Relaxed structures from a DFT study of interstitial Li in AlSb (F-43m)

They can include metastable forms and reference structures, such as a clean host or a free molecule. Learned potentials proposed many of the starting structures, and made any amorphous part.

A periodic cell (Al27LiSb27, charge +1), relaxed in r2SCAN+rVV10:
55
Lattice="9.2372 0 -9.2372 0 9.2372 -9.2372 9.2372 9.2372 0" pbc="T T T"
Sb 13.853 13.831 -16.954
Sb 10.778 10.76 -16.947
Sb 16.917 16.901 -16.94
Sb 10.777 7.678 -13.862
Sb 13.852 10.762 -13.877
Sb 10.735 13.8 -13.913
Sb 16.924 13.842 -13.872
Sb 13.867 16.951 -13.895
Sb 7.689 10.757 -13.835
Al 6.179 6.148 -12.322
Al 9.247 9.21 -12.321
Al 12.31 12.272 -12.33
Li 12.28 15.41 -12.322
Sb 10.772 4.608 -10.789
Sb 7.694 7.695 -10.779
Sb 13.852 7.681 -10.788
Sb 4.616 10.767 -10.778
Sb 10.769 10.763 -10.78
Sb 16.916 10.769 -10.809
Sb 7.697 13.838 -10.783
Sb 13.877 13.812 -10.753
Sb 10.723 16.954 -10.762
Al 9.243 6.149 -9.257
Al 12.314 9.215 -9.256
Al 6.187 3.031 -9.202
Al 6.157 9.229 -9.243
Al 18.409 9.261 -9.209
Al 9.232 12.3 -9.246
Al 12.302 15.385 -9.216
Sb 7.688 4.638 -7.709
Sb 4.613 7.699 -7.71
Sb 10.764 7.697 -7.712
Sb 7.691 10.771 -7.711
Sb 13.827 10.766 -7.704
Sb 10.76 13.841 -7.704
Al 6.183 0.025 -6.198
Al 9.174 3.019 -6.211
Al 3.073 3.083 -6.157
Al 12.308 6.138 -6.21
Al 6.139 6.157 -6.162
Al 3.067 9.217 -6.162
Al 9.227 9.234 -6.176
Al 6.152 12.301 -6.171
Al 9.235 15.382 -6.157
Sb 4.616 4.614 -4.623
Sb 7.69 7.701 -4.639
Sb 10.756 10.78 -4.639
Al 3.061 0.031 -3.091
Al 6.144 3.072 -3.082
Al 3.077 6.142 -3.085
Al 9.196 6.136 -3.108
Al 6.139 9.216 -3.095
Al 9.231 12.316 -3.089
Al 3.066 3.066 -0.017
Al 6.146 6.135 -0.021

A periodic cell (Al27LiSb27, charge -1), relaxed in r2SCAN+rVV10 with forces of up to 0.11 eV/Å left:
55
Lattice="9.2372 0 -9.2372 0 9.2372 -9.2372 9.2372 9.2372 0" pbc="T T T"
Sb 10.804 10.744 -16.972
Sb 16.973 16.93 -16.974
Sb 13.856 13.893 -16.941
Al 15.457 18.469 -15.456
Al 15.358 12.348 -15.361
Sb 10.779 7.702 -13.859
Sb 7.693 10.785 -13.858
Sb 10.706 13.812 -13.889
Sb 16.949 13.888 -13.863
Sb 13.881 17.024 -13.882
Sb 13.837 10.8 -13.831
Li 13.026 14.696 -13.019
Al 6.23 6.181 -12.287
Al 3.089 9.226 -12.315
Al 9.232 9.222 -12.335
Al 12.274 12.23 -12.264
Sb 10.787 4.608 -10.783
Sb 13.857 7.706 -10.774
Sb 4.616 10.782 -10.776
Sb 16.972 10.752 -10.805
Sb 7.691 13.856 -10.776
Sb 10.814 16.878 -10.813
Sb 7.714 7.736 -10.741
Sb 10.727 10.751 -10.728
Sb 13.887 13.819 -10.695
Al 9.248 6.137 -9.252
Al 9.273 18.42 -9.28
Al 6.225 3.006 -9.217
Al 3.098 6.131 -9.206
Al 12.333 9.225 -9.23
Al 6.15 9.26 -9.214
Al 3.103 12.312 -9.232
Al 9.212 12.319 -9.209
Al 6.164 15.388 -9.247
Sb 7.708 4.632 -7.704
Sb 4.624 7.715 -7.693
Sb 10.737 7.736 -7.713
Sb 7.673 10.82 -7.671
Sb 13.858 10.783 -7.691
Sb 10.783 13.853 -7.687
Al 9.219 3.003 -6.226
Al 6.158 6.159 -6.157
Al 12.287 6.186 -6.228
Al 9.248 15.388 -6.168
Al 3.089 3.074 -6.147
Al 3.096 9.232 -6.145
Al 9.214 9.263 -6.148
Sb 4.62 4.633 -4.615
Sb 7.697 7.712 -4.622
Sb 10.786 10.777 -4.612
Al 6.152 3.075 -3.081
Al 9.207 6.127 -3.094
Al 3.082 6.16 -3.077
Al 6.148 9.23 -3.089
Al 9.239 12.314 -3.101

A periodic cell (Al27LiSb27, charge +1), relaxed in r2SCAN+rVV10:
55
Lattice="9.2372 0 -9.2372 0 9.2372 -9.2372 9.2372 9.2372 0" pbc="T T T"
Sb 10.75 10.764 -16.94
Sb 13.824 13.835 -16.936
Sb 16.898 16.923 -16.917
Al 12.288 9.235 -15.403
Al 15.357 12.303 -15.396
Li 7.651 7.723 -13.87
Sb 10.741 7.692 -13.852
Sb 7.67 10.758 -13.86
Sb 13.835 10.76 -13.853
Sb 10.743 13.848 -13.855
Sb 16.913 13.838 -13.85
Sb 13.845 16.909 -13.845
Al 12.289 6.14 -12.306
Al 15.372 9.218 -12.317
Al 9.286 9.303 -12.252
Al 12.299 12.313 -12.34
Al 18.459 12.29 -12.3
Al 12.296 18.456 -12.302
Al 15.33 15.316 -12.245
Sb 10.753 4.602 -10.775
Sb 7.681 7.695 -10.786
Sb 13.835 7.684 -10.777
Sb 4.589 10.77 -10.778
Sb 16.906 10.755 -10.775
Sb 7.668 13.849 -10.778
Sb 10.739 16.92 -10.78
Sb 10.799 10.817 -10.726
Sb 13.8 13.816 -10.734
Al 6.162 3.069 -9.231
Al 12.288 3.061 -9.239
Al 9.222 6.139 -9.242
Al 15.357 6.132 -9.231
Al 6.126 9.238 -9.242
Al 12.291 9.192 -9.232
Al 18.45 9.224 -9.231
Al 9.183 12.31 -9.227
Al 12.286 15.411 -9.231
Sb 7.676 4.619 -7.692
Sb 4.596 7.697 -7.696
Sb 10.744 7.685 -7.689
Sb 7.666 10.764 -7.69
Sb 13.777 10.816 -7.735
Sb 10.781 13.815 -7.72
Al 9.22 3.065 -6.17
Al 12.289 6.135 -6.165
Al 6.131 6.153 -6.162
Al 9.204 9.223 -6.155
Al 15.288 9.293 -6.219
Al 9.263 15.329 -6.204
Al 3.044 3.072 -6.113
Sb 4.601 4.619 -4.614
Sb 7.668 7.685 -4.62
Sb 10.747 10.748 -4.609
Al 6.127 3.065 -3.072
Al 9.203 6.146 -3.082

A periodic cell (Al27LiSb27, charge +1), relaxed in r2SCAN+rVV10:
55
Lattice="9.2372 0 -9.2372 0 9.2372 -9.2372 9.2372 9.2372 0" pbc="T T T"
Sb 13.812 13.898 -16.983
Sb 10.776 10.768 -16.93
Sb 16.941 16.932 -16.927
Al 15.338 12.387 -15.467
Al 6.166 9.232 -15.391
Al 9.24 12.306 -15.393
Al 12.315 15.395 -15.368
Sb 10.777 7.706 -13.859
Sb 7.702 10.773 -13.857
Sb 13.876 10.78 -13.86
Sb 10.776 13.846 -13.856
Sb 16.942 13.844 -13.855
Sb 13.864 16.935 -13.854
Al 9.241 9.239 -12.318
Al 15.335 9.172 -12.255
Al 6.165 12.307 -12.32
Al 12.327 12.322 -12.312
Al 9.25 15.39 -12.311
Al 15.392 15.387 -12.31
Al 12.317 18.459 -12.31
Al 9.308 3.141 -12.243
Sb 7.7 7.7 -10.787
Sb 4.627 10.768 -10.784
Sb 10.78 10.78 -10.786
Sb 16.94 10.77 -10.783
Sb 7.705 13.845 -10.784
Sb 13.861 13.853 -10.774
Sb 10.786 16.924 -10.775
Sb 10.823 4.663 -10.728
Sb 13.821 7.66 -10.74
Al 3.088 6.149 -9.238
Al 9.206 6.158 -9.231
Al 6.157 9.223 -9.238
Al 12.318 9.263 -9.235
Al 3.082 12.275 -9.239
Al 9.255 12.321 -9.237
Al 15.391 12.314 -9.238
Al 6.193 15.391 -9.242
Al 9.251 18.453 -9.237
Sb 7.698 4.605 -7.692
Sb 4.623 7.69 -7.703
Sb 10.809 7.666 -7.731
Sb 7.698 10.779 -7.694
Sb 13.866 10.774 -7.688
Sb 10.789 13.854 -7.698
Al 6.15 6.147 -6.167
Al 0.017 6.15 -6.164
Al 3.091 9.225 -6.167
Al 9.293 9.178 -6.216
Al 12.316 12.312 -6.162
Sb 4.623 4.607 -4.619
Sb 7.697 7.701 -4.62
Li 7.681 10.756 -4.606
Sb 10.765 10.771 -4.611
Al 3.082 6.157 -3.109

A periodic cell (Al27LiSb27, charge +1), relaxed in r2SCAN+rVV10 with forces of up to 0.29 eV/Å left:
55
Lattice="9.2372 0 -9.2372 0 9.2372 -9.2372 9.2372 9.2372 0" pbc="T T T"
Sb 10.788 10.828 -16.957
Sb 16.871 16.915 -16.95
Sb 13.833 13.869 -16.9
Al 12.322 9.253 -15.379
Li 9.172 9.394 -15.432
Al 15.377 12.319 -15.377
Al 18.439 15.377 -15.38
Sb 10.767 7.686 -13.82
Sb 7.643 10.798 -13.789
Sb 13.832 10.798 -13.83
Sb 10.758 13.867 -13.814
Sb 16.897 13.868 -13.832
Sb 13.817 16.93 -13.82
Al 12.32 6.138 -12.281
Al 6.127 6.16 -12.286
Al 15.372 9.245 -12.308
Al 12.293 12.321 -12.283
Al 18.44 12.319 -12.31
Al 9.219 9.229 -12.24
Sb 10.728 4.635 -10.774
Sb 13.823 7.724 -10.766
Sb 4.59 10.771 -10.756
Sb 16.893 10.797 -10.766
Sb 7.686 13.859 -10.752
Sb 10.754 16.941 -10.756
Sb 7.666 7.688 -10.739
Sb 10.759 10.786 -10.739
Sb 13.825 13.864 -10.748
Al 12.328 3.144 -9.268
Al 15.329 6.134 -9.262
Al 18.443 9.253 -9.257
Al 9.21 6.157 -9.199
Al 6.136 9.243 -9.21
Al 12.286 9.236 -9.199
Al 9.207 12.312 -9.204
Al 15.36 12.322 -9.214
Al 12.286 15.401 -9.216
Sb 7.658 4.62 -7.673
Sb 4.59 7.703 -7.685
Sb 10.745 7.7 -7.67
Sb 7.67 10.777 -7.672
Sb 13.825 10.786 -7.674
Sb 10.749 13.862 -7.682
Al 9.213 3.123 -6.124
Al 6.13 6.171 -6.139
Al 12.28 6.166 -6.134
Al 9.205 9.236 -6.134
Al 15.327 9.233 -6.129
Al 12.275 12.314 -6.139
Sb 4.588 4.62 -4.619
Sb 7.667 7.701 -4.598
Sb 10.74 10.781 -4.603
Al 9.207 6.173 -3.057
Al 12.278 9.248 -3.064
Al 6.094 3.122 -3.023

A periodic cell (Al64LiSb64, charge +1), relaxed in r2SCAN+rVV10:
129
Lattice="-12.3163 0 12.3163 0 12.3163 12.3163 -12.3163 12.3163 0" pbc="T T T"
Al -0.048 0.043 0.044
Al -3.083 3.076 0.006
Al -6.113 6.112 0.047
Al -9.238 9.236 0.043
Al -6.153 3.078 3.085
Al -0.015 3.076 3.078
Al -9.233 6.162 3.091
Al -3.083 6.151 3.082
Al -12.319 9.239 3.092
Al -6.16 9.239 3.089
Al -9.243 12.317 3.089
Sb -4.623 4.622 4.626
Sb -7.698 7.705 4.626
Sb -10.782 10.781 4.627
Sb -13.865 13.851 4.62
Al -6.12 0.041 6.116
Al -0.048 6.111 6.111
Al -9.237 3.094 6.16
Al -3.085 3.075 6.155
Al -12.318 6.165 6.161
Al -6.159 6.165 6.163
Al -15.394 9.241 6.162
Al -9.24 9.242 6.163
Al -3.088 9.241 6.156
Al -12.325 12.315 6.163
Al -6.164 12.319 6.156
Al -9.245 15.384 6.158
Sb -7.7 4.629 7.701
Sb -10.78 7.706 7.699
Sb -4.62 7.707 7.699
Sb -13.862 10.779 7.705
Sb -7.702 10.786 7.697
Sb -16.934 13.861 7.711
Sb -10.784 13.852 7.699
Sb -13.865 16.926 7.706
Al -9.239 0.045 9.237
Al -12.319 3.093 9.238
Al -6.161 3.091 9.237
Al -15.391 6.163 9.239
Al -9.24 6.167 9.237
Al -3.087 6.161 9.233
Al -18.435 9.235 9.241
Al -12.317 9.24 9.238
Al -6.163 9.244 9.233
Al -0.041 9.235 9.233
Al -15.39 12.319 9.243
Al -9.243 12.315 9.237
Al -3.088 12.319 9.233
Al -12.316 15.388 9.24
Al -6.16 15.386 9.236
Al -9.236 18.433 9.237
Sb -10.78 4.629 10.775
Sb -13.857 7.705 10.776
Sb -7.701 7.707 10.773
Sb -16.93 10.786 10.789
Sb -10.785 10.784 10.775
Sb -4.621 10.781 10.77
Sb -20.007 13.866 10.786
Sb -13.858 13.862 10.784
Sb -7.701 13.853 10.772
Sb -16.936 16.943 10.777
Sb -10.782 16.928 10.787
Sb -13.86 20.004 10.784
Al -9.244 3.088 12.312
Al -12.322 6.162 12.315
Al -6.163 6.165 12.309
Al -15.388 9.239 12.32
Al -9.243 9.242 12.309
Al -3.086 9.24 12.309
Al -18.471 12.323 12.323
Al -12.317 12.319 12.318
Al -6.16 12.315 12.311
Al -15.398 15.402 12.316
Al -9.233 15.385 12.317
Al -12.319 18.469 12.324
Sb -10.78 7.702 13.848
Sb -7.702 10.779 13.847
Sb -20.014 16.938 13.846
Sb -16.937 20.016 13.846
Sb -13.861 4.623 13.853
Sb -16.929 7.71 13.866
Sb -20.008 10.788 13.865
Sb -13.857 10.785 13.858
Sb -23.087 13.864 13.863
Sb -16.933 13.864 13.858
Sb -10.781 13.861 13.858
Sb -4.627 13.855 13.855
Sb -13.861 16.938 13.862
Sb -7.707 16.927 13.867
Sb -10.785 20.008 13.868
Sb -13.865 23.083 13.863
Al -9.243 6.156 15.38
Al -12.316 9.237 15.386
Al -6.163 9.237 15.38
Al -15.395 12.322 15.397
Al -9.237 12.317 15.385
Al -3.087 12.318 15.394
Al -18.479 15.401 15.39
Al -12.316 15.401 15.397
Al -15.399 18.482 15.393
Sb -13.865 7.711 16.926
Sb -16.936 10.786 16.934
Sb -10.785 10.786 16.926
Sb -20.014 13.863 16.931
Sb -13.857 13.865 16.933
Sb -7.712 13.864 16.93
Sb -23.088 16.925 16.924
Sb -16.934 16.936 16.925
Sb -10.782 16.943 16.937
Sb -20.009 20.003 16.92
Sb -13.863 20.016 16.939
Sb -16.936 23.081 16.927
Al -9.238 9.233 18.429
Al -12.319 12.324 18.469
Al -15.397 15.401 18.472
Al -18.473 18.467 18.465
Sb -13.862 10.788 20.003
Sb -16.937 13.86 20.005
Sb -10.786 13.87 20.007
Sb -20.008 16.926 20.003
Sb -13.86 16.942 20.011
Sb -23.126 19.977 19.977
Sb -16.934 20.005 20.004
Sb -19.985 23.121 19.984
Li -21.57 21.573 21.559
Sb -13.865 13.865 23.081
Sb -16.929 16.927 23.082
Sb -19.981 19.979 23.129
Sb -23.127 23.126 23.125

A periodic cell (Al27LiSb27, charge +1), relaxed in r2SCAN+rVV10 with forces of up to 0.22 eV/Å left:
55
Lattice="9.2372 0 -9.2372 0 9.2372 -9.2372 9.2372 9.2372 0" pbc="T T T"
Sb 13.85 13.858 -16.957
Sb 16.928 16.935 -16.96
Sb 10.764 10.776 -16.947
Al 12.285 9.238 -15.395
Al 15.357 12.314 -15.405
Sb 10.76 7.695 -13.85
Sb 7.687 10.777 -13.877
Sb 13.843 10.768 -13.865
Sb 16.968 13.822 -13.913
Sb 10.763 13.853 -13.879
Sb 13.844 16.934 -13.881
Al 15.45 15.323 -12.409
Al 9.23 3.078 -12.306
Al 9.211 9.241 -12.329
Al 6.163 12.304 -12.325
Al 12.292 12.31 -12.344
Li 4.655 7.679 -10.927
Sb 10.767 4.623 -10.789
Sb 7.664 7.691 -10.785
Sb 13.843 7.7 -10.79
Sb 4.612 10.765 -10.779
Sb 10.764 10.773 -10.792
Sb 16.924 10.77 -10.794
Sb 7.687 13.861 -10.789
Sb 13.848 13.859 -10.804
Sb 10.781 16.936 -10.802
Al 12.305 9.237 -9.255
Al 9.233 12.322 -9.271
Al 12.296 3.077 -9.243
Al 9.216 6.14 -9.242
Al 6.204 9.292 -9.157
Al 15.395 12.314 -9.249
Al 12.274 15.359 -9.206
Sb 7.681 4.611 -7.703
Sb 4.613 7.697 -7.689
Sb 10.763 7.696 -7.723
Sb 7.731 10.814 -7.667
Sb 13.847 10.776 -7.722
Sb 10.755 13.838 -7.697
Al 3.101 3.089 -6.18
Al 9.226 3.073 -6.174
Al 6.153 6.136 -6.152
Al 12.294 6.145 -6.184
Al 0.002 6.181 -6.183
Al 9.232 9.204 -6.164
Al 15.398 9.245 -6.184
Sb 10.737 10.82 -4.675
Sb 4.609 4.609 -4.608
Sb 7.684 7.695 -4.625
Al 12.248 9.31 -3.159
Al 9.231 6.145 -3.102
Al 3.07 6.157 -3.086
Al 6.146 9.232 -3.088
Al 6.148 6.163 -0.019
Al 9.235 9.242 -0.012

A periodic cell (Al27LiSb27, charge +1), relaxed in HSE06:
55
Lattice="9.2372 0 -9.2372 0 9.2372 -9.2372 9.2372 9.2372 0" pbc="T T T"
Sb 13.853 13.831 -16.954
Sb 10.778 10.76 -16.947
Sb 16.917 16.901 -16.94
Sb 10.777 7.678 -13.862
Sb 13.852 10.762 -13.877
Sb 10.735 13.8 -13.913
Sb 16.924 13.842 -13.872
Sb 13.867 16.951 -13.895
Sb 7.689 10.757 -13.835
Al 6.179 6.148 -12.322
Al 9.247 9.21 -12.321
Al 12.31 12.272 -12.33
Li 12.28 15.41 -12.322
Sb 10.772 4.608 -10.789
Sb 7.694 7.695 -10.779
Sb 13.852 7.681 -10.788
Sb 4.616 10.767 -10.778
Sb 10.769 10.763 -10.78
Sb 16.916 10.769 -10.809
Sb 7.697 13.838 -10.783
Sb 13.877 13.812 -10.753
Sb 10.723 16.954 -10.762
Al 9.243 6.149 -9.257
Al 12.314 9.215 -9.256
Al 6.187 3.031 -9.202
Al 6.157 9.229 -9.243
Al 18.409 9.261 -9.209
Al 9.232 12.3 -9.246
Al 12.302 15.385 -9.216
Sb 7.688 4.638 -7.709
Sb 4.613 7.699 -7.71
Sb 10.764 7.697 -7.712
Sb 7.691 10.771 -7.711
Sb 13.827 10.766 -7.704
Sb 10.76 13.841 -7.704
Al 6.183 0.025 -6.198
Al 9.174 3.019 -6.211
Al 3.073 3.083 -6.157
Al 12.308 6.138 -6.21
Al 6.139 6.157 -6.162
Al 3.067 9.217 -6.162
Al 9.227 9.234 -6.176
Al 6.152 12.301 -6.171
Al 9.235 15.382 -6.157
Sb 4.616 4.614 -4.623
Sb 7.69 7.701 -4.639
Sb 10.756 10.78 -4.639
Al 3.061 0.031 -3.091
Al 6.144 3.072 -3.082
Al 3.077 6.142 -3.085
Al 9.196 6.136 -3.108
Al 6.139 9.216 -3.095
Al 9.231 12.316 -3.089
Al 3.066 3.066 -0.017
Al 6.146 6.135 -0.021

A periodic cell (Al27LiSb27, net moment 1 μB), relaxed in HSE06:
55
Lattice="9.2372 0 -9.2372 0 9.2372 -9.2372 9.2372 9.2372 0" pbc="T T T"
Sb 10.782 10.766 -16.951
Sb 13.852 13.842 -16.948
Sb 16.922 16.91 -16.944
Sb 10.771 7.684 -13.866
Sb 13.851 10.77 -13.873
Sb 10.725 13.807 -13.913
Sb 16.928 13.847 -13.872
Sb 13.875 16.964 -13.899
Sb 7.685 10.766 -13.842
Al 9.239 9.214 -12.325
Al 12.307 12.279 -12.329
Li 12.289 15.411 -12.322
Al 15.414 15.382 -12.328
Sb 10.772 4.608 -10.79
Sb 7.692 7.698 -10.782
Sb 13.848 7.684 -10.788
Sb 4.612 10.768 -10.784
Sb 10.766 10.769 -10.781
Sb 16.923 10.772 -10.807
Sb 7.688 13.845 -10.782
Sb 13.884 13.816 -10.751
Sb 10.729 16.968 -10.756
Al 9.24 6.147 -9.258
Al 12.311 9.215 -9.254
Al 6.192 3.021 -9.2
Al 6.153 9.228 -9.245
Al 18.412 9.251 -9.204
Al 9.226 12.299 -9.246
Al 12.303 15.382 -9.221
Sb 7.687 4.642 -7.71
Sb 4.612 7.7 -7.707
Sb 10.766 7.697 -7.711
Sb 7.689 10.773 -7.708
Sb 13.828 10.769 -7.703
Sb 10.761 13.845 -7.708
Al 9.173 3.012 -6.218
Al 6.139 6.149 -6.16
Al 12.309 6.137 -6.198
Al 3.068 9.217 -6.162
Al 9.227 9.226 -6.173
Al 15.43 9.25 -6.21
Al 6.154 12.302 -6.17
Al 12.305 12.309 -6.162
Al 9.232 15.377 -6.164
Sb 4.61 4.61 -4.624
Sb 7.686 7.699 -4.635
Sb 10.762 10.772 -4.635
Al 6.144 3.066 -3.082
Al 3.072 6.14 -3.088
Al 9.2 6.138 -3.093
Al 6.142 9.216 -3.09
Al 12.304 9.241 -3.09
Al 9.232 12.307 -3.092
Al 3.072 3.064 -0.015
Al 6.146 6.136 -0.014

A periodic cell (Al27LiSb27, charge -1), relaxed in HSE06:
55
Lattice="9.2372 0 -9.2372 0 9.2372 -9.2372 9.2372 9.2372 0" pbc="T T T"
Sb 10.804 10.779 -16.951
Sb 13.881 13.844 -16.952
Sb 16.953 16.914 -16.953
Al 12.35 15.37 -15.431
Sb 10.789 7.682 -13.877
Sb 7.711 10.773 -13.861
Sb 13.873 10.768 -13.873
Sb 10.76 13.823 -13.896
Sb 16.956 13.842 -13.881
Sb 13.913 16.983 -13.91
Li 12.359 15.422 -12.355
Al 9.252 9.209 -12.341
Al 6.169 12.29 -12.324
Al 12.323 12.262 -12.324
Al 9.228 15.371 -12.313
Al 15.435 15.37 -12.348
Al 12.333 18.447 -12.324
Sb 10.798 4.605 -10.795
Sb 7.71 7.685 -10.799
Sb 13.877 7.682 -10.789
Sb 4.633 10.76 -10.79
Sb 10.785 10.76 -10.784
Sb 16.95 10.78 -10.801
Sb 7.711 13.839 -10.782
Sb 13.895 13.825 -10.762
Sb 10.757 16.97 -10.752
Al 9.264 6.141 -9.261
Al 6.172 9.212 -9.254
Al 12.341 9.209 -9.252
Al 3.104 12.295 -9.256
Al 6.177 15.365 -9.252
Al 9.202 0.009 -9.204
Al 6.21 3.032 -9.212
Al 9.245 12.287 -9.245
Al 12.317 15.371 -9.224
Sb 7.71 4.642 -7.71
Sb 4.628 7.693 -7.71
Sb 10.802 7.685 -7.707
Sb 7.712 10.757 -7.708
Sb 13.862 10.772 -7.711
Sb 10.786 13.836 -7.709
Al 6.229 0.003 -6.227
Al 9.211 3.029 -6.211
Al 6.164 6.147 -6.159
Al 3.089 9.217 -6.169
Al 9.257 9.212 -6.168
Al 6.176 12.293 -6.175
Al 12.329 12.29 -6.162
Al 9.252 15.365 -6.178
Sb 4.632 4.604 -4.627
Sb 7.713 7.693 -4.623
Sb 10.797 10.757 -4.627
Al 3.095 6.139 -3.093
Al 6.172 9.218 -3.088
Al 9.259 12.295 -3.102

A periodic cell (Al27LiSb27, charge +1), relaxed in DD-RSH-CAM:
55
Lattice="9.2372 0 -9.2372 0 9.2372 -9.2372 9.2372 9.2372 0" pbc="T T T"
Sb 13.853 13.831 -16.954
Sb 10.778 10.76 -16.947
Sb 16.917 16.901 -16.94
Sb 10.777 7.678 -13.862
Sb 13.852 10.762 -13.877
Sb 10.735 13.8 -13.913
Sb 16.924 13.842 -13.872
Sb 13.867 16.951 -13.895
Sb 7.689 10.757 -13.835
Al 6.179 6.148 -12.322
Al 9.247 9.21 -12.321
Al 12.31 12.272 -12.33
Li 12.28 15.41 -12.322
Sb 10.772 4.608 -10.789
Sb 7.694 7.695 -10.779
Sb 13.852 7.681 -10.788
Sb 4.616 10.767 -10.778
Sb 10.769 10.763 -10.78
Sb 16.916 10.769 -10.809
Sb 7.697 13.838 -10.783
Sb 13.877 13.812 -10.753
Sb 10.723 16.954 -10.762
Al 9.243 6.149 -9.257
Al 12.314 9.215 -9.256
Al 6.187 3.031 -9.202
Al 6.157 9.229 -9.243
Al 18.409 9.261 -9.209
Al 9.232 12.3 -9.246
Al 12.302 15.385 -9.216
Sb 7.688 4.638 -7.709
Sb 4.613 7.699 -7.71
Sb 10.764 7.697 -7.712
Sb 7.691 10.771 -7.711
Sb 13.827 10.766 -7.704
Sb 10.76 13.841 -7.704
Al 6.183 0.025 -6.198
Al 9.174 3.019 -6.211
Al 3.073 3.083 -6.157
Al 12.308 6.138 -6.21
Al 6.139 6.157 -6.162
Al 3.067 9.217 -6.162
Al 9.227 9.234 -6.176
Al 6.152 12.301 -6.171
Al 9.235 15.382 -6.157
Sb 4.616 4.614 -4.623
Sb 7.69 7.701 -4.639
Sb 10.756 10.78 -4.639
Al 3.061 0.031 -3.091
Al 6.144 3.072 -3.082
Al 3.077 6.142 -3.085
Al 9.196 6.136 -3.108
Al 6.139 9.216 -3.095
Al 9.231 12.316 -3.089
Al 3.066 3.066 -0.017
Al 6.146 6.135 -0.021

A periodic cell (Al27LiSb27, net moment 1 μB), relaxed in DD-RSH-CAM:
55
Lattice="9.2372 0 -9.2372 0 9.2372 -9.2372 9.2372 9.2372 0" pbc="T T T"
Sb 10.782 10.766 -16.951
Sb 13.852 13.842 -16.948
Sb 16.922 16.91 -16.944
Sb 10.771 7.684 -13.866
Sb 13.851 10.77 -13.873
Sb 10.725 13.807 -13.913
Sb 16.928 13.847 -13.872
Sb 13.875 16.964 -13.899
Sb 7.685 10.766 -13.842
Al 9.239 9.214 -12.325
Al 12.307 12.279 -12.329
Li 12.289 15.411 -12.322
Al 15.414 15.382 -12.328
Sb 10.772 4.608 -10.79
Sb 7.692 7.698 -10.782
Sb 13.848 7.684 -10.788
Sb 4.612 10.768 -10.784
Sb 10.766 10.769 -10.781
Sb 16.923 10.772 -10.807
Sb 7.688 13.845 -10.782
Sb 13.884 13.816 -10.751
Sb 10.729 16.968 -10.756
Al 9.24 6.147 -9.258
Al 12.311 9.215 -9.254
Al 6.192 3.021 -9.2
Al 6.153 9.228 -9.245
Al 18.412 9.251 -9.204
Al 9.226 12.299 -9.246
Al 12.303 15.382 -9.221
Sb 7.687 4.642 -7.71
Sb 4.612 7.7 -7.707
Sb 10.766 7.697 -7.711
Sb 7.689 10.773 -7.708
Sb 13.828 10.769 -7.703
Sb 10.761 13.845 -7.708
Al 9.173 3.012 -6.218
Al 6.139 6.149 -6.16
Al 12.309 6.137 -6.198
Al 3.068 9.217 -6.162
Al 9.227 9.226 -6.173
Al 15.43 9.25 -6.21
Al 6.154 12.302 -6.17
Al 12.305 12.309 -6.162
Al 9.232 15.377 -6.164
Sb 4.61 4.61 -4.624
Sb 7.686 7.699 -4.635
Sb 10.762 10.772 -4.635
Al 6.144 3.066 -3.082
Al 3.072 6.14 -3.088
Al 9.2 6.138 -3.093
Al 6.142 9.216 -3.09
Al 12.304 9.241 -3.09
Al 9.232 12.307 -3.092
Al 3.072 3.064 -0.015
Al 6.146 6.136 -0.014

A periodic cell (Al27LiSb27, charge -1), relaxed in DD-RSH-CAM with forces of up to 0.11 eV/Å left:
55
Lattice="9.2372 0 -9.2372 0 9.2372 -9.2372 9.2372 9.2372 0" pbc="T T T"
Sb 10.801 10.745 -16.971
Sb 16.972 16.932 -16.971
Sb 13.856 13.891 -16.945
Al 15.358 12.353 -15.36
Al 15.451 18.464 -15.45
Sb 10.776 7.702 -13.858
Sb 7.698 10.781 -13.862
Sb 10.712 13.818 -13.884
Sb 16.954 13.886 -13.862
Sb 13.874 17.019 -13.874
Sb 13.838 10.795 -13.836
Li 13.008 14.715 -13.003
Al 6.225 6.175 -12.295
Al 3.088 9.228 -12.314
Al 9.234 9.225 -12.331
Al 12.285 12.235 -12.274
Sb 10.783 4.614 -10.78
Sb 13.856 7.705 -10.773
Sb 4.617 10.782 -10.776
Sb 16.971 10.751 -10.8
Sb 7.692 13.857 -10.777
Sb 10.815 16.877 -10.812
Sb 7.707 7.731 -10.748
Sb 10.735 10.761 -10.735
Sb 13.882 13.825 -10.703
Al 9.272 18.417 -9.278
Al 6.218 3.011 -9.223
Al 3.097 6.131 -9.207
Al 9.244 6.144 -9.247
Al 12.33 9.227 -9.232
Al 6.151 9.259 -9.214
Al 3.099 12.312 -9.235
Al 9.213 12.32 -9.211
Al 6.166 15.389 -9.247
Sb 7.707 4.625 -7.705
Sb 4.624 7.713 -7.693
Sb 10.745 7.731 -7.706
Sb 7.674 10.82 -7.672
Sb 13.861 10.78 -7.694
Sb 10.782 13.853 -7.689
Al 9.224 3.009 -6.22
Al 3.091 3.072 -6.152
Al 6.16 6.157 -6.158
Al 12.296 6.179 -6.224
Al 9.249 15.387 -6.169
Al 3.093 9.231 -6.148
Al 9.214 9.262 -6.149
Sb 4.621 4.629 -4.615
Sb 7.697 7.71 -4.621
Sb 10.786 10.777 -4.614
Al 6.157 3.072 -3.083
Al 9.208 6.127 -3.093
Al 3.083 6.16 -3.079
Al 6.149 9.231 -3.088
Al 9.24 12.313 -3.098
